Computed values

HSE06+D3(BJ) predicts that a neutral tantalum vacancy (VTa) in TaSn2S3Se3 [P3m1] (cell size N_atoms = 36) has a DOS within ~0.4 eV of EF of 0.115 states/eV per atom. HISS predicts that the (11-20) face of cesium hexafluoroiodate(V) [R-3] (8.1 Å thick film) has an ionization potential of 9.01 eV. GGA-PBEsol predicts that Ba2IrAuGe [P4/nmm] has a Hill shear modulus of 15.33 GPa, an E_Hill of 40.62 GPa, a C11 of 87.21 GPa, a C12 of 36.25 GPa, a C13 of 22.20 GPa and a C33 of 41.54 GPa. HISS gives V5SeS3 [Cm] a DOS within ~0.4 eV of EF of 0.370 states/eV per atom. r²SCAN predicts that the (110) face of Sc5PtAu4 [P4/mmm] (7.1 Å thick film) (remark: doubtful) has a DOS within ~0.2 eV of EF of 0.862 states/eV per atom. LDA predicts that the (010) surface of Ga3NAsSb [Imm2] (9.8 Å film) (remark: doubtful: it includes the strain energy of another functional's geometry) has an E_surf of 0.43 J m⁻². In experiments on ZrTiO4 (orthorhombic, Pbcn), the density is 5.15 g/cm³ (theoretical density from unit cell). GGA-PBEsol gives zirconium titanate [P-421m] an a of 4.715 angstrom, a unit cell dimension c of 6.191 angstrom, a calculated density of 4.902 g/cm^3, a ⟨dNN⟩ of 1.967 angstrom and a shortest nearest-neighbor distance of 1.936 angstrom. r²SCAN gives the (100) surface of BaAg3Sb2 [C2/m] (7.9 Å film) a calculated band-gap energy of 0.00 eV. GGA-PBEsol predicts that BeCd2HgTe4 [I-42m] has a S-wave velocity of the polycrystalline material of 1.693 km/s and a θD from elastic constants of 180.3 K. As measured, bulk GeI2 (P-3m1) has a band gap of 2.59 eV (optical measurement). rVV10 predicts that a nanosheet of germanium diiodide [R-3m] (1 monolayer) has a calculated lowest direct band-gap energy E_dir of 2.515 eV. LDA gives a neutral interstitial oxygen atom (O_i) in Mg7Au [Fm-3m] (cell size N_atoms = 64) (remark: doubtful) a DOS within ~0.4 eV of EF of 0.448 states/eV per atom. MACE-MPA-0 (machine-learned potential) predicts that Nb24Te7Br [Pmmm] (middle pair) has a pair interaction energy (negative = attractive) of 0.108 eV.